Computed values

TiV3O8 (P2/m), at 15 GPa; vdW-DF-C09; computed band gap 0.0 eV
In2Cu (Fm-3m); DFT-PBEsol; bulk modulus 71 GPa
GaN, 2D sheet; PBE0@PBE; ionization energy 6.6 eV
cubic perovskite KNbO$_3$, (001) biaxial strain, ε = +0.75%; HSE06@PBE (remark: doubtful: a single step from semilocal orbitals may not be sound here); computed smallest direct gap 4.024 eV
ordered In$_{0.5}$Ga$_{0.5}$P$_{0.625}$As$_{0.375}$ (P1, No. 1); PET-MAD-S 1.6 (machine-learned potential); volume 24 Å³ per atom
Ga$_2$Al$_2$SnO$_8$ (C2/m, No. 12), (100) biaxial strain, ε = +2%; DFT-PBEsol; energy relative to the unstrained cell 8.666 meV/atom; mean in-plane stress, positive in tension 6.121 GPa
wurtzite InAs (P63mc); GFN1-xTB (tight binding); volume 28 Å³ per atom; vs measured: InAs (F-43m): volume 27.79 Å³/atom (diffraction)
BaTl2 (P63/mmc), +1.5% biaxial strain in the (0001) plane, other dimensions held; DFT (LDA) (remark: doubtful); density of states within about 0.2 eV of the Fermi level 0.172 states/eV per atom
CrS$_2$ (P$\bar{3}$m1, No. 164); DFT-r2SCAN; density of states within about 0.2 eV of the Fermi level 0.482 states/eV per atom; mean Fermi velocity 4.079 10⁵ m/s; spin polarisation near the Fermi level 67.14 %; largest spin moment on one atom 2.551 μB
PtNi$_2$ (Immm, No. 71); optB86b-vdW; density of states within about 0.2 eV of the Fermi level 1.508 states/eV per atom; mean Fermi velocity 2.672 10⁵ m/s; spin polarisation near the Fermi level -66.38 %; largest spin moment on one atom 0.668 μB
CdHg2Zn3Se6 (Cm); SevenNet-l3i5+D3(BJ) (machine-learned potential); volume 26 Å³ per atom
RbAu4In6 (P-6m2); DFT-r2SCAN; lattice constant a 8.229 Å; lattice constant c 4.437 Å; density 9.969 g/cm³; mean distance to the nearest neighbour 2.935 Å; vs measured: a = 8.079, c = 4.486 Å (293 K, diffraction)
NbV$_2$Si$_6$ (C222, No. 21); DFT-PBEsol; lattice constant a 4.649 Å; lattice constant b 7.984 Å; lattice constant c 6.413 Å; density 5.069 g/cm³; mean distance to the nearest neighbour 2.493 Å; shortest distance from V to its first shell of neighbours 2.492 Å
Al$_2$O$_2$Te (I4/mmm, No. 139); MACE-MPA-0 (machine-learned potential); elastic constant C11 148.2 GPa; elastic constant C12 121.3 GPa; elastic constant C13 15.25 GPa; elastic constant C33 72.19 GPa; elastic constant C44 -14.63 GPa
HfTaAl$_2$ (P3m1, No. 156); PET-MAD-S 1.6 (machine-learned potential); lowest optical phonon at the zone centre (negative if imaginary) 14.69 cm⁻¹
ordered InGa$_{0.5}$Al$_{0.5}$Se$_3$ (P$\bar{6}$m2, No. 187); DFT-PBEsol; lowest optical phonon at the zone centre (negative if imaginary) -125.6 cm⁻¹